DFT results

[v2-sregTM] Ti4Fe2Ir4Pd2Zn3Ga in Fmm2: density of states N(E) averaged over approximately EF ± 0.4 eV = 0.303 states/eV per atom
[GGA-PBEsol] chromium cobalt boride CrCoB in Fmmm: unit cell dimension a = 4.115 angstrom, unit cell dimension b = 6.939 angstrom, cell parameter along the c axis = 7.336 angstrom
[HSE06] As₃Ga₄In₄Sb₅ in Cm, Se_Sb center (site 1 of 4), 20% Se: calculated occupied-unoccupied gap = 0.000 eV
[GGA-PBEsol] lithium barium niobium oxide Li₂BaNb₂O₇ in I4/mmm, Nb_Li× center, 24-atom cell (remark: doubtful: the moment doesn't fit the electron count, so bands are partly filled on this k-mesh): calculated maximum gap around the Fermi energy = 1.659 eV, calculated occupied-unoccupied gap = 0.000 eV
[GGA-PBEsol] YZrAs in P4/nmm (remark: without LO-TO splitting): highest phonon wavenumber at q = 0 (without LO–TO splitting) = 266 1/cm
[r2SCAN+D3(BJ)-ATM] arsenic triselenide, atomically thin sheet: calculated maximum gap around the Fermi energy = 0.946 eV, calculated occupied-unoccupied gap = 0.946 eV
[r²SCAN] PbSSe₂Sn₂ in I4/mmm, V_Sn× center, 30-atom cell (remark: doubtful: the cells may differ in a second way, such as a distortion that only some of them made, so their differences needn't come from the stated change): calculated maximum gap around the Fermi energy = 0.268 eV, calculated occupied-unoccupied gap = 0.000 eV
[HSE06] In3AlSbP2As in Ima2 (remark: doubtful: it includes the strain energy of another functional's geometry): ΔH_mix relative to In₃AlP₃As (Amm2) and In₃AlSb₃As (Amm2) = 39.23 meV/atom
[r²SCAN] Cu3Au-type Ir₃Sc: density of states N(E) averaged over approximately EF ± 0.4 eV = 0.889 states/eV per atom
[LDA] Ba₃C₃IrN₃ (0001) surface in P6₃/m, 5.7 Å film: E_vac − E_VBM = 1.71 eV
[MS-PBEl] Ge₂NSc₂V₂ in I4/mmm, neutral vanadium on the Ge site, 35-atom cell (remark: doubtful): density of states N(E) averaged over approximately EF ± 0.4 eV = 0.606 states/eV per atom, degree of spin polarisation around EF = -3.15 %, total spin magnetic moment of the cell = 3.427 μB, largest on-site spin moment = 2.254 μB
[OFR2] D022 TaAl3 in I4/mmm: density of states N(E) averaged over approximately EF ± 0.4 eV = 0.180 states/eV per atom
[WC] yttrium platinum phosphide Y₂Pt₆P in C2/m, Ptᵢ× center, 36-atom cell: density of states N(E) averaged over approximately EF ± 0.4 eV = 0.398 states/eV per atom
[rMS-RPBEl] ordered Ta₀.₆₂₅Nb₀.₃₇₅C in R-3m, N_C center (site 1 of 4), 12.5% N: density of states N(E) averaged over approximately EF ± 0.4 eV = 0.328 states/eV per atom
[GGA-PBEsol] uranium tungsten boride UWB₄ in Cmmm, Zr_U center, 1 in 4 (remark: doubtful): total spin magnetic moment of the cell = 0.938 μB
[r2SCAN+rVV10] intermetallic WCo₂Al (110) surface in P4/mmm, 3.8 Å film: surface energy γ = 3.24 J/m²
[HSE06] FeCoNi2 in P-3m1, (11-20) surface, 6.2 Å film (remark: doubtful: the run may have ended in a false, metastable or unconverged electronic or spin state): density of states N(E) averaged over approximately EF ± 0.2 eV = 0.229 states/eV per atom, degree of spin polarisation around EF = -12.08 %
[r²SCAN] As₄B₂GaIn (010) surface in P1, 9.2 Å film: electron affinity χ = 4.46 eV
[GW (G0W0@r2SCAN)] Cl₂Cs₂F₄Ti in C2/m: calculated maximum gap around the Fermi energy = 7.358 eV, calculated occupied-unoccupied gap = 7.358 eV
[GGA-PBEsol] CuAlTe2 in I-42d, Ga substituting for Cu, 1 in 10: calculated maximum gap around the Fermi energy = 0.550 eV, calculated occupied-unoccupied gap = 0.550 eV; vs experimental value: undoped CuAlTe2 (chalcopyrite, I-42d): band gap 2.06 eV (300 K)
[SevenNet-0 (machine-learned potential)] CaGeO3 in C2/c: volume = 13.9 Å³ per atom; vs experimental value: CaGeO3 (Pnma): volume 10.32 Å³/atom (diffraction)
[HSE06] hafnium molybdenum germanide HfMoGe in P31m: density of states N(E) averaged over approximately EF ± 0.4 eV = 0.609 states/eV per atom
[MN15-L] AlCTi₂ MAX phase in P6₃/mmc, Pt_Ti center, 25% Pt: density of states N(E) averaged over approximately EF ± 0.4 eV = 0.458 states/eV per atom
[r2SCAN+rVV10] Sr2RuGa3 in P63/mmc, (10-10) surface, 5.0 Å film: surface energy γ = 0.83 J/m²